K2NaNb2O2(PO4)3 (Cc) by r2SCAN -> computed bandgap energy 2.1 eV
Rb2ZrBr6 (Fm-3m) by HSE06 -> computed bandgap energy 3.8 eV
orthorhombic KSCN by HSE06 -> computed bandgap energy 5.2 eV
LiAlF4 (I-4, No. 82) by r2SCAN+rVV10 -> formation energy per atom -3.5 eV per atom
Mn3PtH (P-4m2, No. 115) by r2SCAN -> highest magnetic moment on any atom 3.42 μ_B, saturation magnetisation μ_0M_s 0.00 T, magnitude of the spin polarization at the Fermi level 0.0 %, ferromagnetic stabilization energy relative to the lowest competing magnetic order -250 meV per magnetic atom
AgBI4 (I-4, No. 82) by r2SCAN+rVV10 -> formation energy per atom -0.1 eV per atom
SmTm (Fd-3m, No. 227) by PBEsol, at 300 K with vibrations -> PBEsol volume at 300 K including vibrational effects 30.15 A^3/atom
NaSc2CF2 (P-3m1, No. 164) by r2SCAN -> formation energy per atom -2.2 eV per atom
YOBr (P4/nmm, No. 129) by r2SCAN+rVV10 -> magnetic moment 0.0 μB/atom
ThAl2Ge2 (P-3m1, No. 164) by the learned potential PET-MAD, at its own relaxed structure and not DFT's -> volume after relaxation with a machine learning potential 21.54 A^3/atom, MLFF-predicted E_form after MLFF relaxation -0.406 eV per atom, ΔE_MLIP vs. competing phases (all phases MLIP-relaxed) 16 meV/atom
CsLiHfZrS5 (Cm, No. 8) by r2SCAN+rVV10 -> volume per atom 28 A^3/atom
alpha-MgH2 (P42/mnm, No. 136), temperature: 300 by Boltzmann equation in PBEsol -> directionally averaged lattice thermal conductivity κ_l at 300 K from the phonon BTE with PBEsol force constants 28.35 W/mK, lattice thermal conductivity along the least conductive direction at 300 K (BTE, PBEsol) 24.74 W/mK, PBEsol-BTE phonon thermal conductivity anisotropy factor (maximum/minimum) at T = 300 K 1.44, mean relative phonon linewidth at 300 K (BTE, PBEsol) 1.2 %, ratio of off-diagonal to total phonon thermal conductivity at 300 K in a PBEsol BTE calculation 1 %
Tc5ZnGa3Si6 (P-1, No. 2) by r2SCAN -> volume per atom 13 A^3/atom
SnS2 (I-42d, No. 122) by r2SCAN+rVV10 -> volume per atom 27 A^3/atom
Zn3PoBr4 (P1, No. 1) by r2SCAN -> ε_∞ (r2SCAN) 4.35
Cu2ZnBr4 (P-42m, No. 111) by r2SCAN -> high-frequency dielectric constant ε_∞ 4.23, lowest optical phonon frequency 45 cm⁻¹, highest Γ-point phonon frequency including LO–TO splitting 219 cm⁻¹, partial-Hessian vibrational wavenumber of Cu (other atoms frozen) 108 cm⁻¹
Rb3Nb3O6(BO3)2 (P31m) by HSE06 -> computed direct gap E_g^dir 4.12 eV
Tl5Se2 (R-3m, No. 166) by PBEsol -> volume per atom 30 A^3/atom
PbGa2GeS6 (P1, No. 1) by r2SCAN+rVV10 -> static dielectric constant 14
K2TlAs5S9 (P1) by r2SCAN+rVV10 -> computed direct gap E_g^dir 1.87 eV
CaSiO3 perovskite (I4/mcm, No. 140) by r2SCAN, of the electrons alone, at long wavelengths -> RI 1.885, double refraction 0.007; vs lab value: CaSiO3 (wollastonite, P-1): refractive index 1.632 (at 589 nm, single listed value), size of the birefringence 0.014 (single crystal, at 589 nm)
ZrOsBe (Pnma, No. 62) by PBEsol -> magnetic moment 0.0 μB/atom
La4B2N5 (C2/m, No. 12) by r2SCAN+rVV10, from the Fermi surface -> ⟨ħω_p⟩ 2.00 eV
K2NiF4-type Ba2PbO4 by r2SCAN+rVV10 -> volume per atom 18 A^3/atom; vs lab value: volume 17.44 Å³/atom (diffraction)